Simulation summary

At the LAK level, RuNi4Al5 [P4/mmm] shows a near-Fermi-level density of states (DOS, window half-width ≈ 0.2 eV) of 0.476 states/eV per atom.
According to r²SCAN-L, AgCu2Cl4 [P-42m] (remark: doubtful: the average over energy may be far from the value at the Fermi level itself, and can even change the other way) has a near-Fermi-level density of states (DOS, window half-width ≈ 0.2 eV) of 1.156 states/eV per atom.
At the PBEsol level, AgInS2 [P3m1] (on the lattice of AgInSe2) (remark: doubtful: the average over energy may be far from the value at the Fermi level itself, and can even change the other way) shows a near-Fermi-level density of states (DOS, window half-width ≈ 0.2 eV) of 0.202 states/eV per atom.
According to HSE06, PdTaTe4 [Cm] (+1% biaxial strain in the (100) plane) has a near-Fermi-level density of states (DOS, window half-width ≈ 0.2 eV) of 0.419 states/eV per atom.
At the vdW-DF-cx level, Fe2Ti5Ta [P-4m2] shows a near-Fermi-level density of states (DOS, window half-width ≈ 0.2 eV) of 1.430 states/eV per atom.
According to HSEsol, MnP-type NiSi [Pnma] (+3.6% shear strain between [001] and [100]) has a near-Fermi-level density of states (DOS, window half-width ≈ 0.2 eV) of 0.185 states/eV per atom.
According to r2SCAN, CdPd6 [R-3] (on the lattice of Pd6In) has a near-Fermi-level density of states (DOS, window half-width ≈ 0.2 eV) of 1.006 states/eV per atom.
At the r2SCAN level, Lu6PdIn2 [P-62m] shows a near-Fermi-level density of states (DOS, window half-width ≈ 0.2 eV) of 1.074 states/eV per atom.
At the PBEsol level, IrHf [P4/mmm] shows a near-Fermi-level density of states (DOS, window half-width ≈ 0.2 eV) of 0.749 states/eV per atom, a Fermi-surface average of v_F of 5.158 10⁵ m/s, a Voigt–Reuss–Hill shear modulus of 67.76 GPa, a Young's modulus (Voigt–Reuss–Hill average) of 184.9 GPa, a C11 of 304.2 GPa and a C12 of 161.0 GPa.
At the r2SCAN level, AlMn2B2 MAB phase [Cmmm] (-1.2% biaxial strain in the (100) plane) shows a near-Fermi-level density of states (DOS, window half-width ≈ 0.2 eV) of 0.309 states/eV per atom, a spin polarization near the Fermi level of 34.53 % and a maximum local spin moment of 0.464 μ_B. In the lab, unstrained AlMn2B2 (Cmmm) shows an ordered moment of 0.71 μB (for Mn, 1.6 K, neutron powder diffraction).
At the HSE06 level, Cu6AgNi [P2/m] (at 7.5 GPa) shows a near-Fermi-level density of states (DOS, window half-width ≈ 0.2 eV) of 0.231 states/eV per atom.
At the r2SCAN level, AuCd-type PtNb shows a near-Fermi-level density of states (DOS, window half-width ≈ 0.2 eV) of 0.799 states/eV per atom, a Fermi-surface average of v_F of 4.395 10⁵ m/s, a Voigt–Reuss–Hill shear modulus of 111.6 GPa, a Young's modulus (Voigt–Reuss–Hill average) of 291.0 GPa, a VRH Poisson's ratio of 0.304 and a polycrystalline longitudinal elastic wave velocity v_l of 5.186 km s⁻¹.